Calculations on monoclinic Sr$_{2}$Ca$_{3}$Si$_{2}$N$_{6}$ [C2/m] with DFT (r2SCAN) yield a calculated lowest direct bandgap of 2.71 eV.
Calculations on hexagonal CsNb$_{3}$SnSb$_{4}$ [P6/mmm] with r²SCAN+rVV10 yield a volume per atom of 29.5 A^3/atom.
With DFT (r2SCAN), we obtain for orthorhombic Pb$_{5}$Ga$_{6}$O$_{14}$ [Cmc2$_{1}$] a mass density of 7.29 g cm⁻³, a formation energy ΔE$_{cp}$ relative to the most competing phases of 54 meV/atom and a cohesive energy (E$_{coh}$) of 4.53 eV atom⁻¹.
Calculations on SrY2Si3O10 [P-1] with hybrid DFT (HSE06) yield a calculated E$_{gap}$ of 6.82 eV.
With DFT (r2SCAN), we obtain for Ni2Cu3Al3 [R-3m] a modulus of rigidity of 58 GPa and an E-modulus of 155 GPa.
With DFT (r2SCAN), we obtain for cubic NbNi$_{5}$ [F$\bar{4}$3m] a Fermi velocity (RMS average) of 2.69 10⁵ m/s, an ω$_{p}$,a of 3.12 eV, an ω$_{p}$ (E ∥ b) of 3.12 eV and a c-axis plasma frequency of 3.12 eV.
Calculations on BiSbTeSe2 [R3m] with HSE06 with spin-orbit coupling yield a calculated E$_{gap}$ of 0.08 eV. Experiment gives BiSbTeSe2 (phase not stated) a band gap of 0.3 eV (single crystal, approximate, bulk gap of topological insulator).
With DFT (PBEsol), we obtain for rhombohedral Ca$_{3}$La$_{2}$Co$_{6}$ [R$\bar{3}$m] a mass density of 5.08 g cm⁻³, a formation energy ΔE$_{cp}$ relative to the most competing phases of 47 meV/atom and a total DOS at the Fermi energy of 1.04 per eV per atom.
With DFT (r2SCAN), we obtain for hexagonal Ni$_{3}$In$_{2}$Ge [P6/mmm] (remark: the magnetic order is undecided) a net magnetization of 0.08 Bohr magnetons per atom.
Calculations on a dilute Cu dopant in hexagonal Re$_{2}$B$_{3}$ [P$\bar{6}$m2] with DFT (r2SCAN) yield an enthalpy of dissolution per Cu atom of 3.09 eV, a ΔH$_{sol}$(Cu) at saturation of 3.09 eV, a ΔV per Cu atom of -0.9 Å³ and a ΔH$_{sol}$(saturation) − ΔH$_{sol}$(elemental reference) of 0.00 eV.
With DFT (r2SCAN), we obtain for a neutral V$_\text{N}$ center in triclinic ZnIn$_{6}$Al$_{2}$GeN$_{10}$ [P1] (N-rich) an energy of formation of 0.44 eV.
With r²SCAN+rVV10, we obtain for a hexagonal Tl$_{4}$AlBr$_{3}$Cl$_{4}$(10$\bar{1}$0) slab [P6$_{3}$] a surface energy per unit area of 0.14 J/m2.
With rev-vdW-DF2, we obtain for rhombohedral BSe [R3m] a calculated E$_{gap}$ of 1.71 eV.
Calculations on monoclinic YGeTe$_{3}$ [P2$_{1}$/c] with DFT (r2SCAN) yield a volume per atom of 31.8 A^3/atom.
With an optimally tuned hybrid (PBE-based, with a spin-orbit correction), we obtain for tetragonal Ba$_{5}$Sr$_{3}$Ca$_{8}$Si$_{8}$ [P4mm] a calculated lowest direct band gap minus fundamental band gap from the optimally tuned hybrid of 0.00 eV.
With r²SCAN+rVV10, we obtain for PtTh2N2 [P-3m1] an incompressibility of 132 GPa.
With DFT (r2SCAN), we obtain for tetragonal NaCa$_{3}$GeSe$_{3}$ [P$\bar{4}$2m] a calculated E$_{gap}$ of 0.00 eV.
With DFT (r2SCAN), we obtain for Y7Ga16Pb [P6/mmm] an incompressibility of 77 GPa.
With r²SCAN+U, we obtain for monoclinic MgFe$_{2}$O$_{3}$ [C2/c] a formation enthalpy of -1.96 eV atom⁻¹.
With DFT (r2SCAN), we obtain for orthorhombic Ti$_{2}$TaCN$_{2}$ [Pmmn] a modulus of rigidity of 204 GPa and an E-modulus of 499 GPa.
Calculations on Ti2RuIr2GeSi [Cc] with a fit to the RPA's screening (on r²SCAN's bands) yield a screening wavenumber of 1.48 Å⁻¹.
Calculations on a monoclinic ordered TiGe$_{0.5}$Si$_{1.5}$(021) slab [C2] with DFT (r2SCAN) yield a surface energy per unit area of 1.80 J/m2.
Calculations on orthorhombic Mn$_{3}$N [Pmma] with DFT (r2SCAN) yield a modulus of rigidity of 81 GPa and an E-modulus of 194 GPa.
With r²SCAN+rVV10, we obtain for monoclinic AgMgZnAlTe$_{4}$ [Pc] a formation enthalpy of -0.58 eV atom⁻¹.
With DFT (r2SCAN), we obtain for CdAlAsTe [Pmn21] a volume per atom of 28.2 A^3/atom.
Calculations on tetragonal Ca$_{7}$Al [P4/mmm] with DFT (r2SCAN) yield a mass density of 1.66 g cm⁻³, a cohesive energy (E$_{coh}$) of 2.33 eV atom⁻¹ and a total DOS at the Fermi energy of 0.876 per eV per atom.
With DFT (r2SCAN), we obtain for W6MoReSi16 [Pmma] a formation enthalpy of -0.33 eV atom⁻¹.
Calculations on β-NaFeO2-type LiInSe$_{2}$ with r²SCAN+rVV10 yield an incompressibility of 35 GPa.
With DFT (r2SCAN), we obtain for rhombohedral Ca$_{2}$Ag$_{17}$ [R$\bar{3}$m] a volume per atom of 19.5 A^3/atom.
With r²SCAN+U+rVV10, we obtain for CuReO4 [Cmcm] a calculated E$_{gap}$ of 1.50 eV.
With the study of a defect (r²SCAN+rVV10, against HSE06's band edges), we obtain for a Li$_\text{Zn}$ center in trigonal Zn$_{3}$Se$_{2}$S [P3m1] an E$_{form}$ (mid-gap Fermi level, growth conditions favoring the defect) of -0.30 eV.
With r²SCAN+U, we obtain for monoclinic Fe$_{2}$O$_{3}$ [C2/m] an incompressibility of 163 GPa. Measurements on Fe2O3 (corundum type (alpha), R-3c) find a bulk modulus of 202.7 GPa (ceramic, ultrasonic).